First-principles data

Compound, Functional, Average volume per atom [Å³ per atom], expt.
B2 AlFe, DFT (LDA), 11.1, volume 12.32 Å³/atom (diffraction)